Simulation summary

crystal & space group & system & method & remark & result & measured \\
\hline
Be2Os(CN)6 & Immm & - & DFT (r2SCAN) & - & heat of formation -0.19 eV atom⁻¹ & - \\
KNa2Cu3Bi2 & R-3m & - & DFT (r2SCAN) & - & calculated density 5.71 g cm⁻³; formation energy with respect to competing phases 110 meV/atom; cohesive energy (E_coh) 2.59 eV atom⁻¹ & - \\
TiZr5 & P-62m & - & PBEsol, at 300 K with vibrations & - & PBEsol volume at 300 K including vibrational effects 21.63 A^3/atom & - \\
NbAg3Se4 & I-43m & - & r2SCAN+rVV10 & - & heat of formation -0.31 eV atom⁻¹ & - \\
AuNa2Sb & Cmcm & - & r2SCAN, of the electrons alone, at long wavelengths & - & refractive index anisotropy (Δn) 1.898; n 3.729 & - \\
WRuP & Pnma & - & DFT (r2SCAN) & - & calculated density 13.02 g cm⁻³; formation energy with respect to competing phases 57 meV/atom; cohesive energy (E_coh) 6.25 eV atom⁻¹; DOS at the Fermi level 0.70 per eV per atom & - \\
Ca2HoSbO6 & Pc & - & DFT (r2SCAN) & - & heat of formation -2.95 eV atom⁻¹ & - \\
ZrLiSe2 & P-3m1 & - & r2SCAN+rVV10, from the optical spectrum & - & conduction-electron plasma energy 4.08 eV & - \\
LaOs2GeSi & P4/nmm & - & r2SCAN+rVV10 & - & heat of formation -0.61 eV atom⁻¹ & - \\
pyrochlore lutetium stannate & - & - & DFT (r2SCAN) & - & electron DOS mass 0.34 m_e; electron effective mass in the lightest direction 0.34 m_e; heaviest principal electron mass 0.34 m_e; energy separation to the next conduction band at the CBM 2.09 eV; density of states effective mass of holes mdh 4.76 m_e; lowest hole effective mass in any crystal direction 1.91 m_e & - \\
Mg2ZnCl6 & P-31m & - & hybrid DFT (HSE06) & - & calculated band gap 6.27 eV & - \\
AuRbS & Cmcm & gap: HSE06, wavelength: 589, thickness: 500 & r2SCAN with independent particles and HSE06's gap, where absorption reaches 1 per μm & by direct transitions alone, 0.56 eV above the indirect gap & photon energy at α = 1 × 10⁴ cm⁻¹ 3.44 eV & - \\
KLi2Br3 & Cmc21 & - & hybrid DFT (HSE06) & - & calculated smallest direct gap 5.59 eV & - \\
β-trilithium phosphate & - & - & hybrid DFT (HSE06) & - & calculated band gap 8.01 eV & Li3PO4 (Pnma): optical gap = 8.16 eV (single crystal, 293 K, optical absorption edge at K = 100 cm-1) \\
ScRbF4 & P4/mmm & - & the Bethe-Salpeter equation (on r2SCAN's bands) & - & BSE binding energy of the lowest singlet exciton 2.695 eV; E(first bright exciton) − E(S1) 0.000 meV; total oscillator strength of the first bright excitonic transition 0.19 per nm³; first bright exciton's oscillator strength in its most strongly absorbed polarisation 0.3 per nm³; ΔEST 187.5 meV & - \\
AuBi2 & Pa-3 & - & isotropic Eliashberg theory in PBEsol & - & Tc (isotropic Migdal–Eliashberg) 1.6 K & - \\